Computed values

compound; space group; system; functional; remark; result; lab value
Sr2KCsCl6; No. 71; -; r2SCAN+rVV10; -; calculated smallest valence-to-conduction band separation at the same k-point 5.82 eV; -
rock-salt NaCl; Fm-3m; -; HSE06; -; formation enthalpy -1.94 eV/atom; formation enthalpy -411 kJ/mol (298 K, thermochemical table)
ordered MnSb0.5As0.5; No. 62; -; r2SCAN; -; "density 6.51 g/cm³; energy relative to competing phases 32 meV atom⁻¹; E_coh per atom 3.28 eV/atom; total DOS at the Fermi energy 0.41 per eV per atom"; -
NaBaIrH6; F-43m; -; r2SCAN; -; volume 13.1 Å³/atom; -
Ga2Mn2S5; No. 164; double counting: following, kelvin: 600; PBEsol+DMFT at 600 K, paramagnetic; -; "DMFT band gap in the paramagnetic phase 0.8 eV; max. long-lived local moment mz (DMFT, PM phase) 4.8 μ_B; largest equal-time local moment along one axis in DMFT 4.78 μ_B"; Ga2Mn2S5 (P-3m1): band gap 1.58 eV (powder, diffuse reflectance)
Ag4CaSi2; No. 65; spin-restricted; r2SCAN; -; B0 87 GPa; -
K2HfF6 (potassium hexafluorohafnate); No. 63; -; r2SCAN; -; net magnetic moment μ 0.00 μ_B/atom; -
Sn2La4BrCl3; No. 164; -; r2SCAN+rVV10; -; "density 5.15 g/cm³; energy relative to competing phases 25 meV atom⁻¹; E_coh per atom 4.81 eV/atom"; -
SrFrSb; No. 62; -; r2SCAN+rVV10; -; net magnetic moment μ 0.00 μ_B/atom; -
HgAgTlO2; No. 15; -; r2SCAN+rVV10; -; volume 18.7 Å³/atom; -
VCrCl4; No. 10; -; r2SCAN+U; -; net magnetic moment μ 0.00 μ_B/atom; -
Au2DySi; No. 62; -; r2SCAN; -; "density 12.80 g/cm³; energy relative to competing phases 61 meV atom⁻¹; total DOS at the Fermi energy 0.34 per eV per atom"; -
KCrO2 (potassium chromite); No. 227; -; r2SCAN; -; net magnetic moment μ 0.75 μ_B/atom; -
NaGaH4; Ama2; -; r2SCAN; -; net magnetic moment μ 0.00 μ_B/atom; -
LiTl2Cl3; Cmcm; -; r2SCAN+rVV10; -; "density 5.58 g/cm³; energy relative to competing phases 19 meV atom⁻¹; E_coh per atom 3.21 eV/atom"; -
CrTlTe2; No. 164; -; r2SCAN+rVV10; the magnetic order is undecided; "maximum local moment m_max 3.25 μ_B; magnetic polarization J 0.00 T; absolute spin polarisation at the Fermi level 0.0 %; FM stabilisation energy against the most favourable competing order -1 meV per magnetic atom"; -
Cs7Fe2F11; I4/mmm; -; r2SCAN+U; -; formation enthalpy -2.82 eV/atom; -
RbP4N7; No. 62; -; r2SCAN+rVV10; -; volume 11.9 Å³/atom; -
Ni2LaB2; No. 139; -; PBE; -; formation enthalpy -0.36 eV/atom; -
RbLuO4; No. 122; -; r2SCAN; -; "density 5.75 g/cm³; energy relative to competing phases 122 meV atom⁻¹; E_coh per atom 4.70 eV/atom"; -
Fe2La2I; No. 194; -; PBE; -; formation enthalpy -0.49 eV/atom; -
TlGd2EuN; No. 123; -; r2SCAN; -; calculated energy band gap 0.00 eV; -
LiNiCl3; R3c; -; r2SCAN; -; net magnetic moment μ 0.00 μ_B/atom; -
ordered Hg0.75Cd0.25Sb; No. 7; -; r2SCAN; -; "density 8.36 g/cm³; energy relative to competing phases 25 meV atom⁻¹; E_coh per atom 1.58 eV/atom; total DOS at the Fermi energy 0.025 per eV per atom"; -